Simulation summary

MgMoN2 (P63/mmc) by SevenNet-0+D3(BJ) (machine-learned potential) → volume 9.7 Å³ per atom [measured: volume = 9.68 Å³/atom (298 K, diffraction)]
La2OsPd (Amm2) by HSE06 → volume 24.1 Å³ per atom
ditantalum pentoxide (C2/m), at a pressure of 12 GPa by r2SCAN → volume 12.7 Å³ per atom [measured: Ta2O5 (Pmmm) at ambient pressure: volume = 12.73 Å³/atom (diffraction)]
Ga2Al2BAs5 (R3m), +1.5% biaxial strain in the (10-10) plane by r2SCAN50 → volume 20.9 Å³ per atom
CdZn2S3 (I-4m2) by PET-OMAD-S (machine-learned potential) → volume 20.9 Å³ per atom
CsLaSeTe (R3m) by PET-OMAD-S (machine-learned potential) → volume 38.1 Å³ per atom
Cs3KMoWO8 (P3m1) by HSE06 → volume 22.7 Å³ per atom
KCP (Cc) by MACE-MPA-0 (machine-learned potential) → volume 29.9 Å³ per atom